Calculated properties

[r²SCAN] K3Cu3As2 [R-3m], -3% equibiaxial strain in (0001): direction-averaged hole mass mh (harmonic mean) = 0.660 mₑ, strain-induced change in total energy = 7.417 meV per atom, mean biaxial stress (tension positive) = -1.605 GPa
[MACE-MPA-0 (machine-learned potential)] ordered Ba0.5Sr0.5NbO3 [P4/mmm]: frequency of the lowest Γ-point optical mode (negative values denote imaginary frequencies) = 40.39 cm-1
[GGA-PBEsol] TiMo3N2 [Imm2]: cell parameter a = 4.203 Å, lattice constant b = 4.220 Å, lattice constant c = 7.892 Å, D_calc = 8.630 g/cm3, mean NN distance = 2.065 Å, minimum first-shell distance around Mo = 2.069 Å
[GGA-PBE] GeSb2Se4 [R-3m] (remark: doubtful: it includes the strain energy of another functional's geometry): formation energy per atom = -0.01 eV atom⁻¹
[GGA-PBEsol] α′-Ag3In, +1.5% equibiaxial strain in (110): V/N = 18.0 Å³/atom; vs experiment: unstrained Ag3In (Pm-3m): volume 17.79 Å³/atom (diffraction)
[LAK] ordered AlP0.75Sb0.25 [Cm], [010], [001] shear strain component = +2.4%: effective mass of electrons = 0.36 mₑ
[HSE06@PBE] beta-Mg3As2 [P-3m1], +1% biaxial strain in the (10-10) plane: calculated minimum direct energy gap = 1.641 eV; vs experiment: unstrained Mg3As2 (cubic, Ia-3): band gap 2.6 eV
[GGA-PBE] Ti5CN4 [I4/m], -0.8% equibiaxial strain in (001): density of electronic states g(E) within roughly 0.2 eV on either side of the Fermi level = 0.395 states/eV per atom, strain-induced change in total energy = 2.334 meV per atom, mean biaxial stress (tension positive) = -4.951 GPa
[LDA (VWN)] FePtPdNi [Pmmm]: density of electronic states g(E) within roughly 0.2 eV on either side of the Fermi level = 0.960 states/eV per atom, mean Fermi velocity ⟨vF⟩ = 3.033 10⁵ m/s, spin polarization around the Fermi energy = -54.07 %, largest local spin magnetic moment μ_spin = 3.079 μB
[HSE06@PBE] rock-salt KCl [Fm-3m]: calculated minimum direct energy gap = 6.548 eV; vs experiment: band gap 8.5 eV
[GGA-PBEsol] VSn3O8 [P2]: avg. NN distance at the V site (6 neighbors) = 1.943 Å
[PBE+D3(BJ)] Cu2AsCl [P-6m2], under an applied pressure of 6 GPa: density of electronic states g(E) within roughly 0.4 eV on either side of the Fermi level = 0.265 states/eV per atom
[GGA-PBEsol] cesium selenide [P63/mmc]: V/N = 39.6 Å³/atom
[GGA-PBEsol] TiNbGe2 [Amm2], +1.5% biaxial strain in the (100) plane: V/N = 16.5 Å³/atom
[GGA-PBEsol] Pd2Au [Immm]: cell parameter a = 2.793 Å, lattice constant b = 3.928 Å, lattice constant c = 8.388 Å, D_calc = 14.79 g/cm3, mean NN distance = 2.779 Å, minimum first-shell distance around Au = 2.785 Å
[r²SCAN] GaAlNAs [Pmm2]: density of electronic states g(E) within roughly 0.2 eV on either side of the Fermi level = 0.084 states/eV per atom